HISS run on monoclinic BaScAuS₃ (space group P2₁/m) finished: theoretical band-gap energy = 1.24 eV
PBE0 run on orthorhombic Rb₂CuAuIBr₅ (space group Fmm2) finished: theoretical band-gap energy = 1.95 eV
DFT (PBEsol) run on orthorhombic ZnHf₂O₅ (space group Cmcm) finished: theoretical band-gap energy = 3.94 eV
WC run on triclinic ordered In₀.₅Al₀.₅Se (space group P-1), (100)-oriented surface, 14.8 Å thin film finished: theoretical band-gap energy = 1.03 eV
HSE06 hybrid DFT run on cubic Nb₃CoC₄ (space group Pm-3m) finished: theoretical band-gap energy = 0.00 eV
HSE06 hybrid DFT run on cubic Mg₂Rh₆C (space group Fm-3m), (111)-oriented surface, 9.0 Å thin film finished: theoretical band-gap energy = 0.00 eV
HISS run on Cu2O (space group P43212), (100) surface, 3.7 Å film (remark: doubtful: a label or description may not fit the structure that was computed) finished: theoretical band-gap energy = 1.78 eV [experiment: bulk Cu2O (phase not stated): band gap 2.0 eV (298 K, bulk, approximate value)]
GW (G0W0@r²SCAN) run on antiferrodistortive SrTiO₃ finished: theoretical band-gap energy = 3.46 eV [experiment: band gap 3.2 eV (single crystal, 4.2 K, spectroscopic ellipsometry)]
optB88-vdW run on LaIrAs2 (space group R-3m) finished: theoretical band-gap energy = 0.00 eV
sX-LDA run on orthorhombic Sr₃As₂ (space group Immm), (010)-oriented surface, 8.9 Å thin film finished: theoretical band-gap energy = 0.34 eV
M06-SX run on orthorhombic ZnIn₂SnN₄ (space group Pmm2) finished: theoretical band-gap energy = 0.52 eV
HSE06 hybrid DFT run on rhombohedral MgAgCl₃ (space group R-3) finished: theoretical band-gap energy = 4.55 eV